* wurtzite GaAs (space group P63mc), +2.4% biaxial strain in the (0001) plane: PBEsol0 calculated smallest valence-to-conduction band gap at the same k-point 1.366 eV; vs lab value: unstrained GaAs (zincblende, F-43m): band gap 1.43 eV
* SiGe (space group P3m1): WC calculated smallest valence-to-conduction band gap at the same k-point 0.757 eV
* NaLiMg2F6 (space group Amm2), +1% biaxial strain in the (100) plane: GLLB-SC calculated smallest valence-to-conduction band gap at the same k-point 12.79 eV
* In2GaAlS6 (space group #187): GW (G0W0@PBE) calculated smallest valence-to-conduction band gap at the same k-point 0.895 eV
* cubic Rb3Bi (space group Fm-3m), -0.75% uniaxial strain along [111]: DFT (r2SCAN) calculated smallest valence-to-conduction band gap at the same k-point 0.683 eV
* alpha-quartz germanium(IV) oxide (space group #154): WC calculated smallest valence-to-conduction band gap at the same k-point 3.087 eV; vs lab value: band gap 6.6 eV (hexagonal, quartz type)
* CaSnMoO6 (space group P312): DFT (r2SCAN) calculated smallest valence-to-conduction band gap at the same k-point 2.587 eV
* HfGeSi2O8 (space group #6), +1.5% biaxial strain in the (010) plane: PBE0@PBE calculated smallest valence-to-conduction band gap at the same k-point 4.481 eV
* In3GaTe2Se2 (space group P3m1), +1.6% uniaxial strain along [11-20], other dimensions held: DFT-LDA (remark: doubtful: the gap is so narrow that the bands may be crossed or inverted) calculated smallest valence-to-conduction band gap at the same k-point 0.139 eV
* β-tritin tetranitride: DFT-LDA calculated smallest valence-to-conduction band gap at the same k-point 0.630 eV; vs lab value: Sn3N4 (γ, spinel, Fd-3m): band gap 1.55 eV
* tetragonal strontium magnesium tungstate, at 20 GPa: HSE06@PBE calculated smallest valence-to-conduction band gap at the same k-point 4.971 eV; vs lab value: Sr2MgWO6 (I4/m) at ambient pressure: band gap 3.6 eV (powder, diffuse reflectance)
* GeSi2N4 (space group #160), +2.4% biaxial strain in the (11-20) plane: HSE06@PBE calculated smallest valence-to-conduction band gap at the same k-point 3.711 eV
* Ge8SSe4Te3 (space group #6), +4.5% uniaxial strain along [010]: DFT (r2SCAN) calculated smallest valence-to-conduction band gap at the same k-point 0.687 eV
* CaAl2Si2-type BaCd2As2 (space group P-3m1): DFT (PBE) calculated smallest valence-to-conduction band gap at the same k-point 0.307 eV; vs lab value: band gap 0.73 eV (powder, photoluminescence)
* CdI2-type stannic selenide: r2SCAN+rVV10 calculated smallest valence-to-conduction band gap at the same k-point 1.461 eV; vs lab value: smallest direct gap 1.62 eV (optical measurement)
* zincblende gallium(III) antimonide: mBJ calculated smallest valence-to-conduction band gap at the same k-point 0.511 eV; vs lab value: band gap 0.67 eV
* zincblende gallium monophosphide (space group #216): GW (G0W0@PBEsol) calculated smallest valence-to-conduction band gap at the same k-point 2.998 eV; vs lab value: smallest direct gap 2.78 eV (E0 end point of the alloy series)
* Hg3Zn3S5Se (space group #156): HSE06@PBE calculated smallest valence-to-conduction band gap at the same k-point 1.353 eV
* trigonal trimagnesium diantimonide, -1.5% biaxial strain in the (0001) plane: HSEsol calculated smallest valence-to-conduction band gap at the same k-point 1.973 eV
* CuP2 (space group P21/c), +1% biaxial strain in the (010) plane: hybrid DFT (HSE06) calculated smallest valence-to-conduction band gap at the same k-point 1.595 eV
* alpha-Ga2O3 (space group R-3c), -1% biaxial strain in the (0001) plane: HSE06@PBE calculated smallest valence-to-conduction band gap at the same k-point 4.291 eV; vs lab value: unstrained Ga2O3 (α (corundum), R-3c): smallest direct gap 5.3 eV
* InGaPAs (space group #156), -2.4% biaxial strain in the (0001) plane, other dimensions held: HSE03 calculated smallest valence-to-conduction band gap at the same k-point 0.668 eV
* lanthanum scandium oxide (space group #156): GW (G0W0@PBE) calculated smallest valence-to-conduction band gap at the same k-point 5.452 eV; vs lab value: LaScO3 (Pnma): band gap 6.0 eV (onset of optical conductivity)
* LiBiTi2O6 (space group #123), on the lattice of LiBiSn2O6: DFT (PBE) calculated smallest valence-to-conduction band gap at the same k-point 1.937 eV
* Ge5SiN8 (space group Pm), -2% biaxial strain in the (100) plane: HSEsol calculated smallest valence-to-conduction band gap at the same k-point 4.111 eV
* lanthanum yttriate (space group #156), -2.25% uniaxial strain along [1-100]: GW (G0W0@PBE) calculated smallest valence-to-conduction band gap at the same k-point 6.101 eV
* Y3Si6N11 (space group P4bm), -1.5% biaxial strain in the (110) plane: HSE06@PBE calculated smallest valence-to-conduction band gap at the same k-point 4.581 eV
* KBa2PCl2 (space group #187): DFT (PBE) calculated smallest valence-to-conduction band gap at the same k-point 1.384 eV
* ScAl3C3 (space group #194), +0.75% biaxial strain in the (0001) plane: MS2 calculated smallest valence-to-conduction band gap at the same k-point 1.722 eV
* In2Al2SbAs3 (space group #6): HSE06@PBE calculated smallest valence-to-conduction band gap at the same k-point 1.148 eV
* dimagnesium silicate (space group #227), -3% biaxial strain in the (001) plane: mBJ calculated smallest valence-to-conduction band gap at the same k-point 7.256 eV; vs lab value: unstrained Mg2SiO4 (forsterite, Pnma): band gap 8.7 eV (300 K, normal-incidence specular reflectance)
* YBiTe3 (space group #160): HSE06@PBE calculated smallest valence-to-conduction band gap at the same k-point 1.225 eV